Computed values

According to r2SCAN+SOC, Ir₇RhNi₂ [P3m1] (uniaxial strain ∥ [0001]: +3%) has a calculated band gap of 0.00 eV. According to DFT-LDA, Cs2SrS2O8 [R-3m] (remark: doubtful) has a hole mass (harmonic mean over directions) of 7.888 m_e. According to HSE06 hybrid DFT, Pb4SnSe2Te3 [R-3m] (+2.25% biaxial strain in the (0001) plane) has a volume of 32.6 Å³/atom. At the WC level, InGa₅AsSb₅ [P3m1] (remark: doubtful: it includes the strain energy of another functional's geometry) shows an energy of formation of -0.14 eV/atom. According to DFT-LDA, AlGaMgO4 [R3m] has a mean electron mass of 0.31 m_e. At the DFT (PBEsol) level, ordered GeTe₀.₅S₁.₅ [C2] (uniaxial strain ∥ [010]: -1%) shows a mean electron mass of 0.50 m_e. At the SOGGA level, ordered Sn₀.₄₃₇₅Ge₀.₄₃₇₅Si₀.₁₂₅ [P3m1] shows a volume of 27.0 Å³/atom. At the DFT-LDA level, rhombohedral tungsten(IV) sulfide (under +1.5% shear between [11̄00] and [112̄0]) shows a calculated smallest direct gap of 1.909 eV. In the lab, unstrained WS2 (3R, R3m) shows a smallest direct gap of 2.06 eV (77 K, A exciton transition energy, exciton binding not added). According to GW (G0W0 from PBEsol), Pb₂ZrSnO₆ [Pmm2] has a calculated smallest direct gap of 3.804 eV. According to PBEsol+DMFT, Ca₂TcO₄ [I4/mmm] has a largest lasting moment of a d shell in the paramagnet of 1.152 μB, a largest instantaneous moment of a d shell of 2.030 μB and a mass enhancement of the quasiparticles of 2.549. At the MS2 level, Fe₃AlSiGe [P4/nmm] (remark: doubtful: it includes the strain energy of another functional's geometry) shows an energy relative to the P4/mmm order of -1.350 meV/atom. At the GFN1-xTB (tight binding) level, InAl₄As₄Sb [R3m] ((0001)-plane biaxial strain: -1%) shows an energy relative to the unstrained cell of 1.671 meV/atom and a mean in-plane stress, positive in tension of -1.133 GPa. At the r2SCAN meta-GGA level, RhGa [P2₁3] ((001)-plane biaxial strain: +2%) shows an energy relative to the unstrained cell of 9.083 meV/atom and a mean in-plane stress, positive in tension of 5.227 GPa. At the DFT-LDA level, CuBS₂ [P2₁] (+1.5% strain along [001], no Poisson relaxation) shows a calculated band gap of 1.29 eV. Experimentally, CuBS2 (I-42d) has an optical gap of 3.61 eV (at an unstated temperature, by diffuse reflectance, on a powder). According to r2SCAN meta-GGA, CaCrCl₆ [R3̄] has an energy of formation of -1.67 eV/atom. At the r2SCAN meta-GGA level, BeSiAs₂ [Amm2] shows an energy of formation of -0.22 eV/atom. According to DFT (PBEsol), CoCu [R3̄m] has a volume of 10.9 Å³/atom. According to HSE06 hybrid DFT, AgAu3Sn [C2/c] has a calculated band gap of 0.00 eV. At the GLLB-SC level, BaTiS₄ [C2/c] (remark: doubtful) shows a mean electron mass of 2.72 m_e. According to HLE17, C₅H₁₃Cl₃N₂Cd [P2₁] (keeping the C₅H₁₃Cl₃N₂Zn lattice) has a calculated band gap of 5.50 eV. At the DFT-LDA level, cubic SrTiO3 [Pm-3m] (+4.5% shear strain between [001] and [110]) shows a mean electron mass of 0.51 m_e. Measurements on SrTiO3 (Pm-3m) find an electron mass of 1.5 mₑ (a cyclotron mass, at a low temperature, by quantum oscillations, on electron-doped single crystals). At the PBEsol+D3(BJ) level, Ga₃AlSe₃S [P3m1] (under 4.5 GPa) shows a calculated smallest direct gap of 1.469 eV. At the HLE16 level, CaTiIrGa [F-43m] (remark: doubtful) shows a hole mass (harmonic mean over directions) of 0.758 m_e. At the DFT (PBEsol) level, ZrIrNiSn [R3m] (+2.4% uniaxial strain along [11-20], other dimensions held) (remark: doubtful: the cells may differ in a second way, such as a distortion that only some of them made, so their differences needn't come from the stated change) shows a shortest distance from Zr to its first shell of neighbours of 2.738 Å. At the DFT-LDA level, calcium dibromide [Pnma] (remark: doubtful: it relaxed to a cell whose proportions differ from the given one's by over 8%) shows a volume of 29.6 Å³/atom. When CaBr2 (Pnnm) is measured, the volume is 32.74 Å³/atom (diffraction). According to r2SCAN meta-GGA, 8H-carborundum [P6₃mc] (under +5.4% shear between [112̄0] and [11̄00]) has an onset of strong absorption (10 per μm) of 5.066 eV, a reflectance at 589 nm of 20.48 %, a refractive index at 589 nm of 2.654, an extinction coefficient at 589 nm of 0.000, a refractive index at 193 nm of 4.043 and an extinction coefficient at 193 nm of 1.156. Experiment gives unstrained SiC (wurtzite, P63mc) a refractive index of 2.648 (at 589.5 nm). At the rVV10 level, C₁₄H₂₄Ge₂ [C2/m] shows a calculated band gap of 4.39 eV. At the DFT (PBEsol) level, CaLaAuSSe₂ [Cmcm] shows a density of 6.564 g/cm³, a mean distance to the nearest neighbour of 2.676 Å, a lattice constant a of 4.081 Å, a lattice constant b of 13.16 Å, a lattice constant c of 10.67 Å and a mean distance from the Au site to its 4 nearest neighbours of 2.564 Å. At the DFT (PBEsol) level, MgCdPbHgSe4 [I-4] (at 3 GPa) shows a calculated band gap of 1.01 eV. At the TM level, Pt₃O₈ [R3̄] ((0001)-plane biaxial strain: +2%) shows a density of states within about 0.4 eV of the Fermi level of 0.666 states/eV per atom, an energy relative to the unstrained cell of 6.416 meV/atom and a mean in-plane stress, positive in tension of 5.001 GPa. At the DFT-LDA level, Zr₄PtGa [I422] shows a density of states within about 0.2 eV of the Fermi level of 1.071 states/eV per atom. According to optB88-vdW, Ta₂NbIr₃Al₃ [Amm2] (remark: doubtful: it includes the strain energy of another functional's geometry) has an energy of formation of -0.67 eV/atom.